First-principles data

FeI₅Tl₃ (Pma2) / r2SCAN+U+rVV10 / net moment: 0.0 μB per atom
Hf3BC2 (Cmcm) / r²SCAN / density: 12.37 g/cm³ / cohesive energy: 7.74 eV/atom / states at Fermi level: 0.221 per eV per atom
HfNbSi2 (Pmma) / r²SCAN / net moment: 0.0 μB per atom
MnNiSi₂Ti₂ (Pmn2₁), (110) face / r2SCAN+rVV10 / surface energy: 2.6 J/m²
IrMoO₆ (R3̄) / r2SCAN+U / volume: 13 Å³ per atom
SrC2 (R-3m) / r2SCAN, harmonic / lowest optical phonon at Γ (negative if imaginary) by r2SCAN: 148 cm⁻¹ / highest phonon at Γ without the LO shift by r2SCAN: 1877 cm⁻¹ / lowest phonon among the waves that double the cell (negative if imaginary) by r2SCAN: 42 cm⁻¹ / most imaginary phonon (negative, or 0 if there is none) by r2SCAN: 0 cm⁻¹ / top of the phonon spectrum by r2SCAN: 1887 cm⁻¹ / mean phonon frequency by r2SCAN: 385 cm⁻¹ [measured: SrC2 (I4/mmm): highest zone-centre phonon = 1852 cm⁻¹ (Raman)]
ordered Hg₀.₂₅Zn₀.₇₅Se₀.₇₅S₀.₂₅ (R3m) / HSE06 / computed band gap: 1.7 eV
Be₄N₄Si (P6₃mc) / HSE06 / computed least direct gap: 4.84 eV
Ca₃Co₂O₅ (C2) / r2SCAN+U / density: 4.24 g/cm³ / energy above competing phases: 89 meV/atom
B₁₂Fe₅N₁₂S₅ (C2/m) / r²SCAN / largest atomic moment: 2.76 μB / magnetisation: 0.00 T / lead of parallel spins over the best other order: -354 meV per magnetic atom
CoLaO₅Sr₂ (C2) / r2SCAN+U / volume: 14 Å³ per atom
C₂Mo (P321), spin polarisation off / r²SCAN / density: 7.48 g/cm³ / cohesive energy: 6.84 eV/atom / states at Fermi level: 0.20 per eV per atom
Zr2GeO2 (I4/mmm) / r²SCAN / density: 6.48 g/cm³ / energy above competing phases: 196 meV/atom / cohesive energy: 6.59 eV/atom / states at Fermi level: 0.31 per eV per atom
Li2Y2FeS5 (P21/m) / r²SCAN / energy of formation: -1.8 eV per atom
F₂MoO (C2) / r2SCAN+U / volume: 16 Å³ per atom
Nb₂O₆Se (Imm2) / r2SCAN+rVV10 / volume: 15 Å³ per atom
Ag4CdFe2TiO8 (C2/m) / r²SCAN / energy above competing phases: 39 meV/atom
C₂Co₂LaY (P4₂/mcm) / r²SCAN / energy of formation: -0.3 eV per atom
GaMo₃N₅ (P31m) / r²SCAN / density: 7.29 g/cm³ / energy above competing phases: 113 meV/atom / cohesive energy: 5.32 eV/atom / states at Fermi level: 0.15 per eV per atom
In2O3 (C2/m), no spin / r²SCAN / volume: 13 Å³ per atom [measured: In2O3 (R-3c): volume = 12.61 Å³/atom (diffraction)]
AlFeGaIn₂NO₆ (P6₃mc) / r2SCAN+U / net moment: 0.0 μB per atom
Ag₅S₃ (P2₁) / r2SCAN+rVV10 / density: 6.61 g/cm³ / energy above competing phases: 22 meV/atom / cohesive energy: 3.22 eV/atom
AsFTi₂ (P4bm) / r2SCAN+rVV10 / volume: 16 Å³ per atom
Rh2RuO6 (P42/mnm), (210) surface / r²SCAN / surface energy: 1.7 J/m²
ordered PbZr₀.₅Ti₀.₅O₃ (P4mm) / HSE06 / computed least direct gap: 3.94 eV
MoN₅Ta₂ (Pnma) / r²SCAN / energy of formation: -0.8 eV per atom
CrO (P42/mmc) / HSE06 / net moment: 0.0 μB per atom
La₈MgNi₆ (R3̄), spin polarisation off / r²SCAN / volume: 25 Å³ per atom
CoIrO₃ (Pmn2₁) / r2SCAN+U / energy of formation: -1.1 eV per atom
GeIn₂NiO₆ (Pna2₁) / r2SCAN+U / largest atomic moment: 1.67 μB / magnetisation: 0.00 T / lead of parallel spins over the best other order: -1 meV per magnetic atom
C₂Nb₃ (Fddd), (010) face / r²SCAN / work function: 3.8 eV
FeH₂Mg₂O₅ (P6₃/mmc) / r2SCAN+rVV10 / energy of formation: -2.0 eV per atom